DFT results

PBEsol run on MgTe (space group #216), biaxial ε_∥ = +1.6%, (001) plane finished: volume per atom = 33.7 Å^3/atom; vs measured: unstrained MgTe (P63mc): volume = 33.00 Å³/atom (diffraction)
PET-OMAD-S+D3(BJ) (machine-learned potential) run on ZrMgN2 (space group #166) finished: volume per atom = 11.0 Å^3/atom
PBEsol run on CuSn2 (space group Pnnm) finished: volume per atom = 21.7 Å^3/atom
mBEEF run on AlMo (space group #63) finished: volume per atom = 14.9 Å^3/atom
HSE06 run on RhLaP (space group #109), -0.8% [110] uniaxial strain finished: volume per atom = 20.2 Å^3/atom
GAM run on Zn2Pd3Mo (space group #123) finished: volume per atom = 15.0 Å^3/atom
r2SCAN run on In4P3As (space group #25) finished: volume per atom = 26.4 Å^3/atom
r2SCAN run on K2ScSbTeS3 (space group Pm) finished: volume per atom = 27.1 Å^3/atom
SevenNet-l3i5 (machine-learned potential) run on Li2AuI (space group Fm-3m) finished: volume per atom = 21.6 Å^3/atom
PET-OMAD-S (machine-learned potential) run on AuPt (space group #166) finished: volume per atom = 15.9 Å^3/atom
PET-MAD-S 1.6 (machine-learned potential) run on ZnCs2F4 (space group #139) finished: volume per atom = 18.8 Å^3/atom
PBEsol run on AgAl3As2Se2 (space group P-4m2) finished: volume per atom = 23.5 Å^3/atom
PET-OMAD-S+D3(BJ) (machine-learned potential) run on Hg5Se2Te3 (space group #160) finished: volume per atom = 31.1 Å^3/atom
PET-OMAD-S (machine-learned potential) run on MgKRbH4 (space group #107), at p = 15 GPa finished: volume per atom = 11.5 Å^3/atom
vdW-DF-cx run on InNa5O4 (space group #12) finished: volume per atom = 15.8 Å^3/atom
rev-vdW-DF2 run on PbHf3O8 (space group #71), biaxial ε_∥ = -2%, (001) plane finished: volume per atom = 12.4 Å^3/atom
SevenNet-0 (machine-learned potential) run on AlInN2 (space group #166), at p = 5 GPa finished: volume per atom = 10.4 Å^3/atom
PBEsol run on ZnBeS2 (space group #8) finished: volume per atom = 16.5 Å^3/atom
r2SCAN run on monoclinic BaBiO3 (space group C2/m), +2% biaxial strain in the (001) plane finished: volume per atom = 16.9 Å^3/atom; vs measured: unstrained BaBiO3 (C2/m): volume = 16.42 Å³/atom (diffraction)
TM run on Y3AsTe2 (space group #164), biaxial ε_∥ = +0.75%, (0001) plane finished: volume per atom = 27.2 Å^3/atom
PBEsol run on GaCuIrMg (space group #216) finished: volume per atom = 13.9 Å^3/atom
PBEsol run on Pt5Cd (space group Cmmm) finished: volume per atom = 15.5 Å^3/atom
PBEsol run on VZrN (space group #156) finished: volume per atom = 13.0 Å^3/atom
PBEsol run on PbSi3 (space group C2/m) finished: volume per atom = 24.1 Å^3/atom
PET-OMAD-S (machine-learned potential) run on TiCu2Sb (space group P4/mmm) finished: volume per atom = 15.0 Å^3/atom
optB88-vdW run on CdAgLaAs2 (space group #156) finished: volume per atom = 25.2 Å^3/atom
r2SCAN run on NaLiZnSnSe4 (space group Pc) finished: volume per atom = 27.0 Å^3/atom
HSE12s+SOC run on HfTaN (space group Pmn21) finished: volume per atom = 14.1 Å^3/atom
r2SCAN run on PtTe2 (space group #164), biaxial ε_∥ = -1.6%, (0001) plane (remark: doubtful) finished: volume per atom = 26.2 Å^3/atom; vs measured: unstrained PtTe2 (P-3m1): volume = 24.43 Å³/atom (diffraction)
PBEsol run on Ti3Ba2O8 (space group #12) finished: volume per atom = 14.2 Å^3/atom
MACE-MPA-0 (machine-learned potential) run on IrRuSc2 (space group #65) finished: volume per atom = 16.6 Å^3/atom
PBEsol run on Be2CaP2 (space group #164) finished: volume per atom = 15.6 Å^3/atom